Computed values

Q: What does SevenNet-0 (machine-learned potential) give for monoclinic silver gold bismuth oxide (AgAuBi2O4) (C2/m)?
A: The heat of formation is -0.81 eV/atom.

Task: estimate the MACE-MPA-0 (machine-learned potential) result for cubic TiSiO4 (F-43m) (+3% biaxial strain parallel to (001), zero out-of-plane strain).
Answer: E_strained − E_unstrained 24.45 meV per atom and average in-plane normal stress (+ tensile, − compressive) 5.886 GPa

Task: estimate the PET-OMat-S (machine-learned potential) result for monoclinic barium strontium magnesium arsenide (BaSr3Mg2As4) (Cm) (ε_[001] = -0.75%, uniaxial).
Answer: average volume per atom 30.3 Å^3/atom

Q: What does r2SCAN+D3(BJ) give for Zr2SnS2Se4 (P3m1)?
A: The minimum optical phonon frequency ω_min at the Γ point (imaginary modes negative) is 21.31 cm^-1.

Q: What does DFT (r2SCAN) give for W3Zn (Pm-3n) (on the lattice of Nb3Zn)?
A: The N(E) within ~0.2 eV of EF is 0.387 states/eV per atom.

Task: estimate the hybrid DFT (HSE06) result for monoclinic CdCu2GeSe3Te (Cm) (ε_[010] = -1%, uniaxial).
Answer: calculated direct band gap 0.808 eV, E_strained − E_unstrained 0.534 meV per atom and uniaxial stress (tension positive) -0.689 GPa

Task: estimate the r2SCAN0 result for CsBaP (P4/nmm).
Answer: calculated direct band gap 2.326 eV

Task: estimate the hybrid DFT (HSE06) result for cubic TiCuPtAl intermetallic (F-43m).
Answer: K0 178 GPa

Q: What does DFT-PBEsol give for tetragonal MgAu2SiTe4 (I-4) (remark: doubtful: the gap is so narrow that the bands may be crossed or inverted)?
A: The calculated direct band gap is 0.076 eV.

Task: estimate the DFT-PBEsol result for tetragonal Mg4CuGa intermetallic (I422).
Answer: minimum optical phonon frequency ω_min at the Γ point (imaginary modes negative) 119.8 cm^-1, ρab (phonon-limited, 300 K) 9.044 μΩ·cm, 300 K lattice-scattering resistivity along c 8.867 μΩ·cm, λe-ph 0.353 and electron mean free path at 300 K 12.87 nm

Q: What does DFT (r2SCAN) give for TiO2(B) (C2/m) (ε_[001] = +1.5%, uniaxial)?
A: The average volume per atom is 12.0 Å^3/atom.
Experimentally, unstrained TiO2 (P42/mnm) has a volume of 10.41 Å³/atom (diffraction).

Task: estimate the DFT-PBEsol result for tetragonal TaAl2Cu intermetallic (P4/mmm).
Answer: minimum optical phonon frequency ω_min at the Γ point (imaginary modes negative) 129.2 cm^-1, ρab (phonon-limited, 300 K) 8.357 μΩ·cm, 300 K lattice-scattering resistivity along c 6.622 μΩ·cm, λe-ph 0.161 and electron mean free path at 300 K 21.32 nm

Task: estimate the DFT (r2SCAN) result for tetragonal LaAuGa6 intermetallic (P4/mmm) ((100)-plane biaxial strain: -2%).
Answer: minimum optical phonon frequency ω_min at the Γ point (imaginary modes negative) 46.34 cm^-1

Q: What does MACE-MPA-0 (machine-learned potential) give for trigonal lanthanum yttrium oxide (La2YO3) (P-3m1) ((0001)-plane biaxial strain: +1.2%) (remark: without LO-TO splitting)?
A: The highest Γ-point phonon frequency is 328 cm^-1.

Task: estimate the DFT (r2SCAN) result for MgRhAgGa (F-43m).
Answer: average volume per atom 15.2 Å^3/atom

Q: What does DFT (r2SCAN) give for tetragonal PtMn intermetallic (P4/mmm) ((110)-plane biaxial strain: +1.5%)?
A: The average volume per atom is 15.0 Å^3/atom.
In experiments on unstrained PtMn (P4/mmm), the volume is 13.79 Å³/atom (diffraction).